Calculated properties

r2SCAN meta-GGA gives BaPbTi2O6 (space group Amm2) (+0.8% uniaxial strain along [010]) a lattice constant a of 7.855 Å, a b-axis lattice constant of 5.707 Å, a c lattice constant of 5.731 Å, a ρ of 6.932 g/cm^3, an average nearest-neighbor distance of 2.031 Å and a shortest O–X distance (X in the first shell) of 1.856 Å. r2SCAN meta-GGA gives M'-type LuTaO4 (+1.5% biaxial strain in the (010) plane) a lattice constant a of 5.144 Å, a b-axis lattice constant of 5.333 Å, a c lattice constant of 5.330 Å, a ρ of 9.592 g/cm^3, an average nearest-neighbor distance of 1.983 Å and a shortest O–X distance (X in the first shell) of 1.879 Å. Measurements on LuTaO4 (M'-type fergusonite, P2/a, P2/c) find a = 5.237, b = 5.424, c = 5.058 Å (ceramic, P2/a setting, powder XRD, on the paper's own axes). Measurements on unstrained LuTaO4 (phase not stated) find a density of 9.75 g/cm³. r2SCAN meta-GGA predicts that the vanadium tungsten cobalt germanide V3WCo4Ge4 (space group Pm, #6) has a lattice constant a of 6.059 Å, a b-axis lattice constant of 3.628 Å, a c lattice constant of 6.938 Å, a ρ of 9.397 g/cm^3, an average nearest-neighbor distance of 2.377 Å and a lattice angle β of the conventional cell of 90.12 °. r2SCAN meta-GGA predicts that the Ru-Co-Ag compound Ru6CoAg (space group Pm-3, #200) has a lattice constant a of 4.822 Å, a ρ of 11.45 g/cm^3 and an average nearest-neighbor distance of 2.441 Å.